Computed values

SnCrS$_2$ [R-3m] (moments aligned in the same direction) was studied in DFT (PBEsol), where its magnetic moment equals 0.7 μB per atom.

Al$_8$Cu$_4$Np [I4/mmm] was studied in DFT-LDA, where its magnetic moment equals 0.3 μB per atom.

GaIn$_5$Co$_8$Ru$_2$ [I4/mmm] was studied in r2SCAN meta-GGA, where its magnetic moment equals 0.8 μB per atom.

Within DFT-LDA, Mn$_2$VGe [P4/mmm] ((100) plane strained biaxially by +2.4%, remaining dimensions unchanged) is found to have a magnetic moment of 0.2 μB per atom.

Within DFT (PBEsol), Eu$_2$H$_3$I [P-3m1] is found to have a magnetic moment of 2.3 μB per atom.

Within r2SCAN meta-GGA, VNi7 [Fm-3m] (remark: doubtful) is found to have a magnetic moment of 0.3 μB per atom.

L12 Pd$_3$V (UUDD spin arrangement) was studied in WC, where its magnetic moment equals 0.0 μB per atom.

ScGd$_2$O$_2$ [I4/mmm] was studied in MVS, where its magnetic moment equals 3.3 μB per atom.

Measurements on SnCo2Hf (Fm-3m) find a saturation moment per atom of 0.5025 μB (polycrystal, SQUID magnetometry). Within DFT (PBEsol), SnCo$_2$Hf [P4$_2$/mmc] (spin-polarized, FM) (remark: doubtful) is found to have a magnetic moment of 0.3 μB per atom.

Within optB88-vdW, MoFeB$_2$ [Amm2] is found to have a magnetic moment of 0.5 μB per atom.

Within DFT (PBEsol), Tl2Mn3Se4 [Fmmm] (remark: not the ground state) is found to have a magnetic moment of 1.0 μB per atom.

Within DFT-LDA, Cs2MnF4 [I4/mmm] (remark: not the ground state) is found to have a magnetic moment of 0.7 μB per atom.

Within r2SCAN meta-GGA, Sn$_2$VTiS$_8$ [P-3m1] is found to have a magnetic moment of 0.1 μB per atom.

Within DFT (PBEsol), IrNiAg3Pt2 [Cm] is found to have a magnetic moment of 0.2 μB per atom.

In the lab, NiTiO3 (R-3) at ambient pressure shows a saturation moment per atom of 0.446 μB (in a saturating field, 1.5 K, pulsed-field magnetisation). ilmenite NiTiO3 [R-3] (at 4 GPa) was studied in r2SCAN meta-GGA, where its magnetic moment equals 0.4 μB per atom.

InMn$_5$ [Cmmm] (ε_[010] = +2%, uniaxial) was studied in DFT (PBEsol), where its magnetic moment equals 0.6 μB per atom.

FeRh$_4$La$_2$P$_3$ [P-4m2] was studied in r2SCAN meta-GGA, where its magnetic moment equals 0.3 μB per atom.

In the lab, unstrained Ni0.75Au0.25 (alloy, Fm-3m) shows a saturation moment per atom of 0.32 μB (quenched solid solution, from saturation magnetisation extrapolated to 0 K). Within mBEEF, AuNi$_3$ [P6$_3$/mmc] (using the Ni$_3$In cell parameters) is found to have a magnetic moment of 0.5 μB per atom.

Experiment gives unstrained IrU (P21/c) a saturation moment per atom of 0.25 μB (2 K, magnetisation along the easy axis). Within DFT-LDA, IrU [P2$_1$/c] (ε_[010] = +4.5%, uniaxial) is found to have a magnetic moment of 0.5 μB per atom.

Within r2SCAN+rVV10, brownmillerite Fe$_2$Sr$_2$O$_5$ [Pbcm] (ε_[010] = +0.8%, uniaxial) is found to have a magnetic moment of 1.1 μB per atom.

PtVHfS$_6$ [Cm] was studied in rVV10, where its magnetic moment equals 0.1 μB per atom.

NpAsTe [P4/nmm] was studied in DFT-LDA, where its magnetic moment equals 1.2 μB per atom.

Within DFT (PBEsol), Na2CoSe2 [Ibam] (spins parallel) is found to have a magnetic moment of 0.6 μB per atom.

Cu$_3$Co$_4$Ti [I4/mmm] (at p = 9 GPa) was studied in r2SCAN meta-GGA (remark: doubtful), where its magnetic moment equals 0.7 μB per atom.